DFT results

compound; symmetry; system; theory; remark; result; experiment
MgZn2Se3 (magnesium zinc selenide); Cmc21; temperature: 300; DFT (r2SCAN); -; "lattice thermal conductivity in its best direction at 300 K by the Boltzmann equation in r2SCAN 12.73 W/(m K); mean lattice thermal conductivity with one isotope of each element at 300 K by the Boltzmann equation in r2SCAN 12.19 W/(m K); share of the heat-carrying phonons' scattering that is by four-phonon collisions at 300 K by the Boltzmann equation in r2SCAN 14.7 %; free path beyond which half of the heat is carried at 300 K by the Boltzmann equation in r2SCAN 147.4 nm; lattice thermal conductivity along a at 300 K by the Boltzmann equation in r2SCAN 10.46 W/(m K); lattice thermal conductivity along b at 300 K by the Boltzmann equation in r2SCAN 11.92 W/(m K)"; MgZn2Se3 (alloy, P63mc): thermal conductivity 2.287 W/(m K) (295 K, photopyroelectric calorimetry)
Sn4SbTe3; R-3m; -; r2SCAN+rVV10; -; formation energy -0.20 eV per atom; -
MgHgIn intermetallic; P-62m; (10-11) facet; DFT (r2SCAN); -; surface energy 0.49 J/m²; -
Ti8ON7; Fm-3m; -; DFT (r2SCAN); -; "spread of the superconducting gap over the Fermi surface in r2SCAN, with any correction for spin-orbit coupling 44 %; London penetration depth without defects 55 nm; coherence length without defects in r2SCAN, with any correction for spin-orbit coupling 45 nm; product of λ and the phonons' mean square energy in r2SCAN, with any correction for spin-orbit coupling 1147 meV²; logarithmic mean energy of the phonons that couple in r2SCAN, with any correction for spin-orbit coupling 34.5 meV"; -
HfNb5C5 (hafnium niobium carbide); C2/m; -; DFT (r2SCAN); -; calculated band gap 0.00 eV; -
Zn2Cd2Te3Se; C2; -; AMSET without the carriers' screening of phonons (r2SCAN's bands fitted to HSE06's, with spin-orbit coupling); -; "mobility of holes at 600 K by AMSET 25 cm²/(V s); peak power factor with holes at 600 K by AMSET 11.5 μW/(cm K²); Seebeck coefficient with 10¹⁹ holes per cm³ at 600 K by AMSET 369 μV/K; peak figure of merit with holes at 600 K for an assumed lattice 0.47; mobility of holes at 600 K by AMSET along the second-best axis 23 cm²/(V s); rate at which polar phonons scatter holes in the pure crystal at 600 K 114.9 per ps"; -
CuIn5S8; F-43m; -; an optimally tuned hybrid (PBE-based, with a spin-orbit correction); -; calculated excess of the least direct gap over the band gap, by the optimally tuned hybrid 0.09 eV; -
angelellite (Fe4O11As2); -; -; r2SCAN+U; -; "magnetisation 0.00 T; lead of parallel spins over the best other order -143 meV per magnetic atom"; -
Sr2Cu2ZrSe5 (strontium copper zirconium selenide); C2/m; -; DFT (r2SCAN); -; magnetic moment 0.00 μB per atom; -
MgTi2O4 (magnesium titanium oxide); Cmcm; -; r2SCAN+rVV10; -; volume 9.7 Å³ per atom; -
Mg2SnF6 (magnesium tin fluoride); P-31m; -; BSE on r2SCAN; -; "linear dichroism of the F K edge 0.28 Mb; depth of the F K edge's first peak under the conduction band by the Bethe-Salpeter equation 1.7 eV"; -
Al3O7P; R3m; temperature: 300, mass of: Al, mass: 138.9; Boltzmann equation in the hybrid HSE06, with Al's mass set to 138.9; -; "mean lattice thermal conductivity at 300 K by the Boltzmann equation in HSE06, with one element's mass changed 12.04 W/(m K); lattice thermal conductivity in its best direction at 300 K by the Boltzmann equation in HSE06, with one element's mass changed 12.24 W/(m K); lattice thermal conductivity in its worst direction at 300 K by the Boltzmann equation in HSE06, with one element's mass changed 11.64 W/(m K); ratio of the best direction's lattice thermal conductivity to the worst's at 300 K by the Boltzmann equation in HSE06, with one element's mass changed 1.05; mean lattice thermal conductivity with one isotope of each element at 300 K by the Boltzmann equation in HSE06, with one element's mass changed 12.05 W/(m K); mean width of the phonons, as a share of their frequency, at 300 K by the Boltzmann equation in HSE06, with one element's mass changed 1.34 %"; -
lithium niobate-type zinc metagermanate; -; -; hybrid DFT (HSE06); -; magnetic moment 0.00 μB per atom; -
Bi2OS2; P4/nmm; -; r2SCAN+rVV10 with the gap of HSE06, with independent particles; -; "film's extinction coefficient k at 248 nm 2.12; film's refractive index n at 248 nm 2.94"; -
Y3WO7 (yttrium tungsten oxide); Cmcm; -; r2SCAN+U, with HSE06's ε∞; -; "highest vibration at Γ, with the longitudinal shift 836 cm⁻¹; largest principal refractive index 2.07"; -
příbramite (CuSbSe2); Pnma; -; r2SCAN+rVV10; -; "shear modulus 25 GPa; Young's modulus 63 GPa"; Young's modulus 53 GPa
SrTh2Te5 (strontium thorium telluride); I4/mcm; -; r2SCAN+rVV10; -; volume 33.1 Å³ per atom; -
HgAgSeF(2 1 1) surface; Pmma; -; DFT (r2SCAN); -; surface energy 0.21 J/m²; -
LiGdTe2 (lithium gadolinium telluride); R-3m; -; hybrid DFT (HSE06); -; calculated least direct gap 2.48 eV; -
AlTa2O6; P42/mnm; gap: HSE06, wavelength: 589, thickness: 500; r2SCAN with independent particles and HSE06's gap, at long wavelengths; -; "long-wave refractive index by independent particles 2.406; long-wave birefringence by independent particles 0.594"; -
β-elemental tin; I41/amd; -; r2SCAN+rVV10; -; magnetic moment 0.00 μB per atom; -
V3Mn4Al intermetallic; Pmmm; -; r2SCAN+rVV10; -; volume 13.4 Å³ per atom; -
TaNi7 intermetallic; I4/mmm; -; G0W0@r2SCAN; -; "lifetime of electrons at 2 eV by G0W0 6.2 fs; inelastic mean free path of electrons at 2 eV by G0W0 2.0 nm; inelastic mean free path of electrons at 5 eV by G0W0 1.1 nm; lifetime of holes at 2 eV by G0W0 2.2 fs; inelastic mean free path of holes at 2 eV by G0W0 0.4 nm"; -
Zn3Cr3O8; R-3m; -; r2SCAN+U; without scattering by electrons or spins; "lattice thermal conductivity along a at 300 K by the Boltzmann equation in r2SCAN+U 17.84 W/(m K); lattice thermal conductivity along b at 300 K by the Boltzmann equation in r2SCAN+U 17.84 W/(m K); lattice thermal conductivity along c at 300 K by the Boltzmann equation in r2SCAN+U 13.31 W/(m K); lattice thermal conductivity in its best direction at 300 K by the Boltzmann equation in r2SCAN+U 17.84 W/(m K); mean lattice thermal conductivity with one isotope of each element at 300 K by the Boltzmann equation in r2SCAN+U 16.59 W/(m K)"; -
Sc3Pt2; P-3m1; -; r2SCAN+rVV10; -; volume 20.1 Å³ per atom; -
Mg6CdZnO8 (magnesium cadmium zinc oxide); P4/mmm; -; Boltzmann equation in r2SCAN; -; "ratio of the best direction's lattice thermal conductivity to the worst's at 300 K by the Boltzmann equation in r2SCAN 1.09; lattice thermal conductivity in r2SCAN at 300 K in the worst direction 10.7 W/(m K); mean width of the phonons, as a share of their frequency, at 300 K by the Boltzmann equation in r2SCAN 2.17 %; mean lattice thermal conductivity at 300 K by the Boltzmann equation in r2SCAN 11.34 W/(m K)"; -
AlHf3N4 (aluminum hafnium nitride); Pm-3m; (2 1 0) facet; DFT (r2SCAN); -; surface energy 1.40 J/m²; -
BiSbS3; Pnma; -; HSE06+D3; -; "calculated least direct gap 1.79 eV; density 6.08 g/cm³; energy above competing phases 5 meV/atom"; -
CdSc8S4; I4/m; -; DFT (r2SCAN); -; "London penetration depth without defects in r2SCAN, with any correction for spin-orbit coupling 113 nm; coherence length without defects in r2SCAN, with any correction for spin-orbit coupling 823 nm; product of λ and the phonons' mean square energy in r2SCAN, with any correction for spin-orbit coupling 189 meV²; logarithmic mean energy of the phonons that couple in r2SCAN, with any correction for spin-orbit coupling 17.1 meV"; -
O3-NaScO2; R-3m; -; DFT (r2SCAN); -; lattice thermal conductivity in its best direction at 300 K by the Boltzmann equation in r2SCAN 15.43 W/(m K); -
Si2BP; I-42d; (101) surface; DFT (r2SCAN); -; surface energy 1.81 J/m²; -
Sc7Co2Te2 (scandium cobalt telluride); Imm2; -; DFT (r2SCAN); -; formation energy -0.59 eV per atom; -